| compound | symmetry | case | method | remark | result | experiment |
|---|---|---|---|---|---|---|
| Zr4AuAg | P4/mmm | - | PBEsol | - | density of electronic states g(E) within roughly 0.2 eV on either side of the Fermi level 0.596 states/eV per atom; Voigt–Reuss–Hill shear modulus 43.43 GPa; VRH Young's modulus 116.5 GPa; C11 178.5 GPa; C12 70.35 GPa; C13 113.4 GPa | - |
| strontium palladium arsenide SrPd2As2 | Fmmm | - | PBEsol+DMFT | - | maximum long-time d-shell magnetic moment in the paramagnetic phase 0.017 Bohr magnetons; max. d-shell μ_inst 0.703 Bohr magnetons; quasiparticle mass renormalisation 1.021 | - |
| potassium thallium lead chloride KTlPb2Cl6 | R3 | - | LDA | doubtful: it relaxed to a cell whose proportions differ from the given one's by over 8% | C44 2.66 GPa; VRH Poisson's ratio 0.408; aggregate compressional wave velocity V_P 1.986 km s⁻¹; transverse elastic wave velocity in the polycrystal 0.784 km s⁻¹; θ_D^el 85.18 K | - |
| Pt2Mo-type VNi2 | Immm | +3% uniaxial strain along [001] | r²SCAN+rVV10 | - | density of electronic states g(E) within roughly 0.2 eV on either side of the Fermi level 0.806 states/eV per atom; mean Fermi velocity ⟨v_F⟩ 3.554 10⁵ m/s; E(ε) − E(0) 7.932 meV/atom; uniaxial stress (tension positive) 7.443 GPa | - |
| tetragonal KN3 | - | - | HSE06 | - | computed E_g 5.57 eV | - |
| Lu2S2Te | P-3m1 | - | optB88-vdW | - | enthalpy of formation -1.96 eV/atom | - |
| strontium copper germanide SrCuGe3 | I4mm | - | PBEsol | - | bulk modulus B 73 GPa | - |
| NaRbO2 | Imm2 | - | HSE06+BSE | - | E_b (lowest direct exciton) 2.136 eV | - |
| white tin (Sn) | - | under biaxial strain of +1.2% in the (100) plane | PBEsol+SOC | - | density of electronic states g(E) within roughly 0.2 eV on either side of the Fermi level 0.486 states/eV per atom; mean Fermi velocity ⟨v_F⟩ 12.09 10⁵ m/s | - |
| ZrNb4 | C2/m | on the lattice of TiNb4 | WC | - | computed E_g 0.00 eV | - |
| intermetallic ZrZn6 | Fm-3m | - | HSE06 | doubtful | density of electronic states g(E) within roughly 0.2 eV on either side of the Fermi level 0.595 states/eV per atom | - |
| KYSe2 | R3m | - | HSE06 | - | computed E_g 2.93 eV | - |
| NiAs-type TiS | - | uniaxial [1-100] strain of -1.2% | r²SCAN+rVV10 | - | average volume per atom 14.7 Å3/atom | unstrained TiS (P63/mmc): volume 15.18 Å³/atom (diffraction) |
| tungsten nitride WN2 | P-6m2 | under biaxial strain of -2.4% in the (10-10) plane | WC | - | computed E_g 1.16 eV | - |
| Y2O2S | C2/c | - | PBEsol | - | average nearest-neighbor distance at the 3-coordinate Y site 2.230 Å | - |
| hcp Hf | P63/mmc | +1% biaxial strain in (10-10), no Poisson relaxation | PET-MAD-S 1.6 (machine-learned potential) | without LO-TO splitting | highest Γ-point phonon frequency 100 1/cm | - |
| potassium lithium magnesium telluride KLiMgTe2 | Cm | - | HSE06 | - | computed E_g 2.63 eV | - |
| cobalt silicide Co2Si | P-62m | - | HSE06 | - | density of electronic states g(E) within roughly 0.2 eV on either side of the Fermi level 0.161 states/eV per atom; spin polarisation near the Fermi level -23.18 %; maximum local spin moment 1.484 Bohr magnetons | - |
| spinel MgSc2Se4 | - | - | r2SCAN | - | computed min. direct gap 1.532 eV | band gap 2.3 eV (powder, optical absorption) |
| As4S5 | P21/m | at p = 4 GPa | PET-MAD-S 1.6+D3(BJ) (machine-learned potential) | without LO-TO splitting | highest Γ-point phonon frequency 382 1/cm | - |
| intermetallic Zr8HfTiGa2 | I4/mmm | - | PBEsol | - | density of electronic states g(E) within roughly 0.4 eV on either side of the Fermi level 1.165 states/eV per atom; highest phonon frequency at q = 0 for the cell used in the calculation 221.1 1/cm; alloy formation enthalpy from the P4/mmm parent compounds Zr4TiGa and Zr4HfGa 1.601 meV/atom | - |
| cadmium zinc selenide CdZn2Se3 | Imm2 | - | PET-MAD-S 1.6+D3(BJ) (machine-learned potential) | - | average volume per atom 24.2 Å3/atom | - |
| Cu2Ga2S3Se | Cm | - | vdW-DF-C09 | doubtful: the gap is so narrow that the bands may be inverted | electron effective mass 0.06 m₀ | - |
| intermetallic NiBiIn4 | P4/mmm | - | PET-OMat-S (machine-learned potential) | - | Voigt–Reuss–Hill shear modulus 15.79 GPa; VRH Young's modulus 42.68 GPa; C11 71.72 GPa; C12 35.94 GPa; C13 32.48 GPa; C33 88.06 GPa | - |
| lutetium indium gold oxide LuIn2AuO6 | P-1 | - | HSE06 | doubtful | direction-averaged hole mass m_h (harmonic mean) 1.367 m₀ | - |
| cesium strontium lead selenide Cs2SrPb2Se4 | C2/m | - | HSE06 | - | average volume per atom 37.5 Å3/atom | - |
| intermetallic LaAuAl | P-62m | in the LaNiAl lattice | r2SCAN | - | e-ph resistivity at 300 K (I ∥ ab) 48.18 μΩ cm; phonon contribution to the c-axis resistivity at 300 K 19.93 μΩ cm; electron-phonon coupling constant λ 0.165; electron mean free path at 300 K 14.61 nm | - |
| Ba3BeN2O | P4/mmm | - | r²SCANh | - | computed min. direct gap 1.446 eV | - |
| SnGeSi8 | R3m | - | r2SCAN | - | average volume per atom 21.7 Å3/atom | - |
| Sb2S2Te | R3m | - | vdW-DF2 | - | electron effective mass 0.33 m₀ | - |
| K4InIBr4 | I4/m | - | r2SCAN | - | electron effective mass 0.36 m₀ | - |
| intermetallic MoRh | P4/mmm | - | PBEsol | - | average volume per atom 14.3 Å3/atom | - |